DFT results

GeBi2Sb2Te7 (space group P3m1) by DFT-LDA -> volume 31 Å³ per atom
trigonal selenium by optB88-vdW -> volume 26 Å³ per atom [measured: volume 27.10 Å³/atom (diffraction)]
Ba2CaTi3O9 (space group Amm2), (001) in-plane biaxial strain of -0.75% by MACE-MPA-0+D3(BJ) (machine-learned potential) -> volume 12 Å³ per atom
sodium yttrium sulfide (NaYS2) (space group R-3m) by GGA-PBE -> volume 23 Å³ per atom [measured: volume 22.49 Å³/atom (302 K, diffraction)]